Computed values

When ordered CoGa₀.₈Al₀.₂ in P4/mmm, no. 123 is calculated with hybrid DFT (HSE06), the lowest optical-branch frequency at the BZ center (negative for an imaginary mode) is 86.00 cm-1. When C₄H₁₀N₂S₄ in P2₁/c, no. 14 (at a pressure of 8 GPa) is calculated with vdW-DF3-opt2 (remark: doubtful: the k-mesh, or the interpolation on it, may be too coarse), the average volume per atom is 8.5 Å³ per atom. We ran DFT (LDA) on BeTiIrAl in F4̄3m, no. 216 and found that its Poisson's ratio (Voigt–Reuss–Hill average) is 0.330, its longitudinal wave velocity of the polycrystalline aggregate is 5.819 km s⁻¹, its S-wave velocity of the polycrystalline material is 2.932 km s⁻¹ and its θ_D^el is 418.3 K. When PuCd3 in Pm-3m is calculated with DFT (LDA) (remark: not the ground state), the enthalpy of formation is 0.09 eV/atom. We ran DFT (LDA) on h-BN in P6₃/mmc, no. 194 (uniaxial strain ∥ [11̄00]: -3.6%) and found that its CBM effective mass is 0.51 m_e. When sulvanite NbCu3Te4 in P-43m is calculated with DFT (PBEsol), the average volume per atom is 25.2 Å³ per atom. We ran DFT (PBEsol) on Pd5Ge in C2/m and found that its average volume per atom is 14.6 Å³ per atom. When In₃As₂Sb in P3̄m1, no. 164 (uniaxial strain ∥ [0001]: -1.2%) is calculated with DFT (r2SCAN), the a-axis length is 4.080 Å, the c is 10.26 Å, the mass per unit volume is 6.917 g/cc, the average nearest-neighbour interatomic distance is 2.859 Å, the shortest Sb–X distance (X in the first shell) is 3.067 Å and the d_max from Sb to its first coordination shell is 3.067 Å. When SrNiGa₆ in P4/mmm, no. 123 (with the lattice vectors of CaNiGa₆) is calculated with DFT (r2SCAN), the calculated band gap is 0.00 eV. When BaPbMnO₄ in I4mm, no. 107 is calculated with DFT (r2SCAN) (remark: doubtful: the gap is so narrow that the bands may be inverted), the hole effective mass (harmonic mean over directions) is 0.794 m_e. We ran DFT (r2SCAN) on Rb₂PdH₆ in Fm3̄m, no. 225 (ε_biax = -1% in the (001) plane) (remark: doubtful) and found that its hole effective mass (harmonic mean over directions) is 3.420 m_e. When Mn₂Mo₃Pt₂Ni₃ in P4/mmm, no. 123 is calculated with PET-OMat-S (machine-learned potential), the bulk modulus B is 196 GPa. We ran hybrid DFT (HSE06) on Y₃Li₄Ge₄ in Immm, no. 71 and found that its enthalpy of formation is -0.75 eV/atom. When MoCo₄Al₅ in P4/mmm, no. 123 is calculated with OFR2, the average volume per atom is 11.9 Å³ per atom. We ran MACE-MPA-0 (machine-learned potential) on ZnNi₅ in P6̄2m, no. 189 and found that its Hill shear modulus is 68.17 GPa, its polycrystalline Young's modulus (Hill) is 180.8 GPa, its C11 is 271.6 GPa, its C12 is 141.5 GPa, its C13 is 102.8 GPa and its C33 is 321.2 GPa. We ran HSE06+D3 on C₅H₅Cl₃Zr in P2₁/m, no. 11 (at a pressure of 1.5 GPa) and found that its average volume per atom is 13.9 Å³ per atom. We ran DFT (PBEsol) on CuAg₃Zn₂Si₂S₈ in P1, no. 1 (uniaxial strain ∥ [010]: +1%) and found that its average volume per atom is 19.5 Å³ per atom. We ran DFT (r2SCAN) on chalcopyrite AgAlSe2 in I-42d (+0.5% uniaxial strain along [001]) and found that its median photon energy hν for optical transitions is 5.845 eV, its energy difference ΔE with respect to the unstrained lattice is 0.053 meV per atom and its tension-positive uniaxial stress is 0.142 GPa. When Ba₂Zn₂Ge in C2/c, no. 15 is calculated with DFT (PBEsol) (remark: without LO-TO splitting), the maximum zone-center phonon frequency (no LO-TO splitting) is 172 cm-1. We ran SCAN on Cs₂Te₃ in Cmc2₁, no. 36 (uniaxial strain ∥ [100]: +1%) and found that its CBM effective mass is 0.41 m_e. When an isolated sheet of CdPb₅O₆ is calculated with vdW-DF-cx, the EA is 2.41 eV. When Ta₂SnO₆ in C2/m, no. 12 is calculated with DFT (PBEsol), the hole effective mass (harmonic mean over directions) is 1.698 m_e. When CdI2-type SiS₂ is calculated with rMS-RPBEl, the hole effective mass (harmonic mean over directions) is 0.502 m_e. We ran MACE-MPA-0 (machine-learned potential) on MgPb4S3Se2 in R3m and found that its enthalpy of formation is -0.57 eV/atom. When TiReS₄ in P3̄m1, no. 164 (at a pressure of 3 GPa) is calculated with DFT (LDA), the density of states within about 0.4 eV of the Fermi energy is 0.647 states/eV per atom, the spin polarisation near the Fermi level is 3.60 % and the maximum atom-resolved spin moment is 0.191 μ_B. When Li₂CdSTe in P3m1, no. 156 (ε_biax = +3% in the (0001) plane) is calculated with DFT (r2SCAN), the CBM effective mass is 0.18 m_e. When Hf₅C₄P in Immm, no. 71 is calculated with DFT (PBEsol), the density of states within about 0.2 eV of the Fermi energy is 0.165 states/eV per atom, the Hill shear modulus is 165.7 GPa, the polycrystalline Young's modulus (Hill) is 397.1 GPa, the Poisson's ratio (Voigt–Reuss–Hill average) is 0.198, the longitudinal wave velocity of the polycrystalline aggregate is 6.019 km s⁻¹ and the S-wave velocity of the polycrystalline material is 3.692 km s⁻¹. We ran hybrid DFT (HSE06) on GaAlBP₃ in Cm, no. 8 and found that its calculated minimum vertical band gap is 1.871 eV, its hole effective mass (harmonic mean over directions) is 0.290 m_e, its Hill shear modulus is 72.54 GPa, its polycrystalline Young's modulus (Hill) is 177.7 GPa, its Poisson's ratio (Voigt–Reuss–Hill average) is 0.225 and its empirical-model Hv is 10.95 GPa. We ran rVV10 on C₄H₃BrN₂ in P2₁/c, no. 14 (at a pressure of 1 GPa) and found that its calculated minimum vertical band gap is 3.101 eV. When hexagonal GaP is calculated with SCAN, the average volume per atom is 20.5 Å³ per atom. In experiments on GaP (F-43m), the volume is 20.24 Å³/atom (diffraction). We ran DFT (PBEsol) on K₃RhO₄ in I4/mmm, no. 139 and found that its average volume per atom is 17.1 Å³ per atom. We ran DFT (r2SCAN) on V2Ru4ZnSi in P4/nmm (+3% biaxial strain in the (100) plane) and found that its density of states within about 0.4 eV of the Fermi energy is 0.305 states/eV per atom and its mean in-plane stress (negative in compression) is 11.70 GPa.